Calculated properties

orthorhombic Si3Ge5 (space group Amm2) by r2SCAN => V/N 22.9 Å³/atom
tetragonal BaPd2GeAs (space group I4/mmm) by r2SCAN+rVV10 => V/N 20.7 Å³/atom
orthorhombic ScGe (space group Pnma) by r2SCAN => V/N 19.0 Å³/atom
orthorhombic Nb3B4 (space group Immm) by HSE06 => V/N 10.3 Å³/atom; vs experiment: volume = 10.97 Å³/atom (diffraction)
monoclinic Ir2Cu2S3O3 (space group Cm) by PBEsol => V/N 14.6 Å³/atom
orthorhombic W5Ag (space group Cmmm) by r2SCAN+SOC => V/N 16.2 Å³/atom
cubic CaYAuGe (space group F-43m) by PBEsol => V/N 22.4 Å³/atom
trigonal CaAg2S2 (space group P-3m1) by HSE06 => V/N 20.9 Å³/atom